First-principles data

compound	symmetry	system	experiment	method	remark	result
monoclinic Fe3Co2	C2/m, monoclinic	-	-	EAM (force field)	-	volume 11.4 A^3/atom
SnGeO4	Pnc2	-	-	HSE06	-	theoretical electronic band gap 3.19 eV
tetragonal CrCuInAl	P4mm, tetragonal	-	-	PET-OMat-S (machine-learned potential)	not the ground state	E_form 0.07 eV per atom
AlCu	Pm-3m	at 2 GPa	AlCu (C2/m) at ambient pressure: volume 14.03 Å³/atom (diffraction)	AM05	-	volume 12.7 A^3/atom
tetragonal PbZrO2I2	P4mm, tetragonal	-	-	SevenNet-0+D3(BJ) (machine-learned potential)	without LO-TO splitting	maximum zone-center phonon frequency (no LO-TO splitting) 433 cm-1
rhombohedral PtAgCu2	R-3m, rhombohedral	-1.6% uniaxial strain parallel to [0001]	-	PET-OMAD-S (machine-learned potential)	-	volume 13.7 A^3/atom
rhombohedral LuYO2F2	R3m, rhombohedral	-	-	SevenNet-0 (machine-learned potential)	-	volume 13.0 A^3/atom
Ti	P6/mmm	at 8 GPa	Ti (P63/mmc) at ambient pressure: volume 17.66 Å³/atom (diffraction)	GFN1-xTB (tight binding)	-	volume 17.4 A^3/atom
Cs2PbSnI6	P4/m	-	Cs2PbSnI6 (alloy, Pnma): band gap 1.35 eV (film, optical absorption onset)	HSE06@PBE	-	theoretical electronic band gap 0.95 eV
monoclinic AgCu4As3S4	Pm, monoclinic	(001)-plane biaxial strain: -0.75%	-	PBE	-	distance from silver to the furthest atom in its first coordination sphere 2.762 Å; out-of-plane strain normal to (001) 0.744 %
monoclinic VSnSe4	P2/m, monoclinic	-4.5% uniaxial strain parallel to [010]	-	rVV10	-	distance from vanadium to the furthest atom in its first coordination sphere 2.537 Å; ⟨ε_⊥⟩ 1.505 %
rock-salt lead monoselenide	Fm-3m, cubic	-	smallest direct gap 0.29 eV (rocksalt, 300 K)	r2SCAN	-	theoretical direct gap E_g,dir 0.652 eV
monoclinic yttrium orthotantalate (YTaO4)	P2_1, monoclinic	(001)-plane biaxial strain: -2%	unstrained YTaO4 (phase not stated): optical gap 5.0 eV (luminescence excitation spectrum)	PBEsol	-	theoretical electronic band gap 3.19 eV
cubic diiron phosphide (Fe2P)	Fm-3m, cubic	keeping the Ir2P lattice	unstrained Fe2P (P-62m): ordered moment 0.92 μB (single crystal, for Fe, 77 K, polarized neutron diffraction at liquid-nitrogen temperature)	r2SCAN	-	density of states within about 0.2 eV of the Fermi energy 0.927 states/eV per atom; ⟨v_F⟩ 3.732 10⁵ m/s; near-E_F spin polarization -55.89 %; largest atomic spin magnetic moment 2.994 μB
orthorhombic ordered Sr0.75Ca0.25Se	Cmmm, orthorhombic	(001)-plane biaxial strain: -2.4%	-	r2SCANh	-	theoretical direct gap E_g,dir 3.039 eV
orthorhombic K2AuAs	Cmcm, orthorhombic	(001)-plane biaxial strain: -2%	-	PBEsol	-	a 9.716 Å; b 7.395 Å; cell length c 6.279 Å; D_calc 5.154 g/cm^3; nearest-neighbor distance averaged over all atoms 2.881 Å; shortest Au–X distance (X in the first shell) 2.487 Å